r²SCAN run on Ti₂Al (P6₃/mmc, hexagonal) finished: volume = 16 Å³/atom
r²SCAN run on BaPd3In2 (P6/mmm) finished: volume = 22 Å³/atom
r²SCAN run on ThTa₂O₇ (C2/m, monoclinic) finished: volume = 13 Å³/atom
GGA-PBEsol run on HfNi₄Pd (F-43m, cubic) finished: volume = 12 Å³/atom
r²SCAN run on BaZn₂O₃ (Immm, orthorhombic) finished: volume = 13 Å³/atom
HSE06+D3 run on HgZn4Se5 (R3m) finished: volume = 23 Å³/atom
r²SCAN run on Zr₆ZnN (R-3, rhombohedral) finished: volume = 20 Å³/atom
r2SCAN+U run on Ba₂ZnMoO₆ (R-3m, rhombohedral) finished: volume = 14 Å³/atom
r2SCAN+U run on Cs₂Mn₃S₄ (Ibam, orthorhombic) finished: volume = 27 Å³/atom; vs experiment: volume 26.86 Å³/atom (diffraction)
r2SCAN+rVV10 run on Th2OsI (R-3m) finished: volume = 31 Å³/atom
r²SCAN run on Ti(SO3)2 (P-3), no spin finished: volume = 14 Å³/atom
r²SCAN run on SrLa₃ReSi₅O₁₈ (P1, triclinic) finished: volume = 15 Å³/atom
r²SCAN run on Ni2ZnSi (Fm-3m) finished: volume = 11 Å³/atom
r²SCAN run on CrRh₅ (Cmmm, orthorhombic) finished: volume = 14 Å³/atom
r2SCAN+rVV10 run on Ba₃Pt (Cmmm, orthorhombic) finished: volume = 50 Å³/atom
r2SCAN+rVV10 run on arsenopyrite-type FeSbS finished: volume = 16 Å³/atom; vs experiment: volume 16.63 Å³/atom (diffraction)
HSE run on hafnium oxysulfide (P2₁3, cubic) finished: volume = 15 Å³/atom
r2SCANh run on Ba₁₆ZrSn₇O₃₂ (C2/m, monoclinic) finished: volume = 16 Å³/atom
r²SCAN run on Fe₅Ge₂ (C2/m, monoclinic) finished: volume = 12 Å³/atom
r2SCAN+rVV10 run on La4Bi3 (I-43d) finished: volume = 34 Å³/atom
HSEsol run on Ag₈In₈AsTe₇Se₈ (C2, monoclinic) finished: volume = 29 Å³/atom
rev-vdW-DF2 run on Zr₈Mo₁₅TeO₆₄ (Cm, monoclinic) finished: volume = 15 Å³/atom
r²SCAN run on LiYB (Cmcm, orthorhombic) finished: volume = 19 Å³/atom
GGA-PBEsol run on In₂Ga₄O₉ (P-3c1, trigonal) finished: volume = 11 Å³/atom
r2SCAN+rVV10 run on YZrGe (P4/nmm) finished: volume = 23 Å³/atom
r2SCAN+rVV10 run on copper germanium telluride (Imm2, orthorhombic) finished: volume = 26 Å³/atom
r²SCAN run on SrMg₉Au₂ (I4₁/amd, tetragonal) finished: volume = 23 Å³/atom
r²SCAN run on Ag₈Cd₁₅Al₈RhO₃₂ (I-4, tetragonal) finished: volume = 14 Å³/atom
r2SCAN+rVV10 run on Ag₁₆Cd₇Ge₈TaTe₈Se₂₄ (Cm, monoclinic) finished: volume = 27 Å³/atom
r2SCANh run on TiAl₃₅As₁₈P₁₈ (Pm, monoclinic) finished: volume = 22 Å³/atom
r²SCAN run on β-strontium monoaluminate (P6₃, hexagonal) finished: volume = 14 Å³/atom; vs experiment: volume 13.96 Å³/atom (diffraction)
HSE run on AgAsO₂ (C2, monoclinic) finished: volume = 17 Å³/atom